Computed values

Zn3CdO4 (P-43m); GGA-PBE; volume 13.4 Å³/atom
beta-SbO2 (C2/c); GGA-PBEsol; volume 12.8 Å³/atom [experiment: volume = 12.66 Å³/atom (diffraction)]
tetragonal PbTiO3 (P4mm); LAK (remark: doubtful: it relaxed to a cell whose proportions differ from the given one's by over 8%); volume 14.0 Å³/atom [experiment: volume = 12.63 Å³/atom (diffraction)]
orthorhombic perovskite MgGeO3; GGA-PBEsol; volume 9.3 Å³/atom [experiment: MgGeO3 (C2/c): volume = 10.88 Å³/atom (293 K, diffraction)]
CrS2 (I-42d); GGA-PBE; volume 24.5 Å³/atom
ordered Hf0.25Ti0.75 (P6_3/mmc); PET-OMat-S (machine-learned potential); volume 18.6 Å³/atom
ZrRuN2 (R-3m); CHGNet 0.3.0 (machine-learned potential); volume 11.2 Å³/atom
Ru2Rh (C2/m); GGA-PBEsol; volume 13.4 Å³/atom
Ca4SiIBr3 (P-43m); PET-OMAD-S (machine-learned potential); volume 36.8 Å³/atom
CuGaSSe (P3m1); GGA-PBEsol; volume 20.5 Å³/atom
MnP-type CrP (Pnma); MACE-MPA-0 (machine-learned potential); volume 12.2 Å³/atom [experiment: volume = 12.47 Å³/atom (diffraction)]
ordered Sc0.5Al0.5N (P3m1); GGA-PBEsol; volume 12.3 Å³/atom
zincblende InN; PBE+D3; volume 16.2 Å³/atom [experiment: InN (P63mc): volume = 15.39 Å³/atom (diffraction)]
ordered Ni2Ge0.5Si0.5 (Pmn2_1); GGA-PBEsol; volume 11.0 Å³/atom
Mo2SeS3 (Cm); PBE+D3(BJ); volume 17.9 Å³/atom
GaAlSb2 (P3m1); SevenNet-0+D3(BJ) (machine-learned potential); volume 29.0 Å³/atom
Mg4SnPbP4 (I-42m); r²SCAN; volume 21.5 Å³/atom
SnSi2GeO8 (P1); rigid-ion Morse (force field); volume 16.7 Å³/atom
M'-YTaO4; GGA-PBE; volume 12.5 Å³/atom [experiment: volume = 12.25 Å³/atom (diffraction)]
normal spinel Mg2SnO4; MACE-MPA-0 (machine-learned potential); volume 11.6 Å³/atom
ordered NiGe0.5Si0.5 (Pmn2_1); GGA-PBEsol; volume 12.5 Å³/atom
Ge2SiN4 (Pm); GGA-PBEsol; volume 11.7 Å³/atom
monoclinic Ga2S3 (Cc); CHGNet 0.3.0 (machine-learned potential); volume 22.7 Å³/atom [experiment: volume = 21.34 Å³/atom (294 K, diffraction)]
LuLaB8 (Pmc2_1); GGA-PBEsol; volume 10.3 Å³/atom
HfSiO4 (F-43m); GGA-PBEsol; volume 23.1 Å³/atom [experiment: HfSiO4 (I41/amd): volume = 10.73 Å³/atom (diffraction)]
Cd2AsBr (R3m); PET-OMat-S+D3(BJ) (machine-learned potential); volume 30.9 Å³/atom
In3AlGaN2As3 (Cm); GGA-PBE; volume 20.8 Å³/atom
rocksalt BaO; SevenNet-l3i5 (machine-learned potential); volume 22.1 Å³/atom
CSi5 (C2/m); LDA; volume 16.4 Å³/atom
cinnabar CdTe (P3121); GGA-PBEsol; volume 30.3 Å³/atom [experiment: CdTe (F-43m): volume = 34.01 Å³/atom (diffraction)]
alpha-quartz GeO2 (P3121); GGA-PBEsol; volume 13.6 Å³/atom [experiment: volume = 13.54 Å³/atom (298 K, diffraction)]
C15 ScAl2 (Fd-3m); r²SCAN; volume 18.0 Å³/atom